formula & symmetry & case & theory & result & experiment \\
\hline
KScIn2Br6 & R3 & at 3 GPa & evGW@r2SCAN & computed smallest direct gap 5.011 eV & - \\
α-quartz silicon dioxide & P3_221 & +2.4% [11-20]/[0001] shear strain & DFT-HSE06 & computed smallest direct gap 8.005 eV; median energy of the optical transitions 15.88 eV; energy relative to the unstrained cell 1.245 meV/atom; shear stress 1.293 GPa & unstrained SiO2 (P42/mnm): optical gap = 8.75 eV (single crystal, 290 K, optical absorption threshold) \\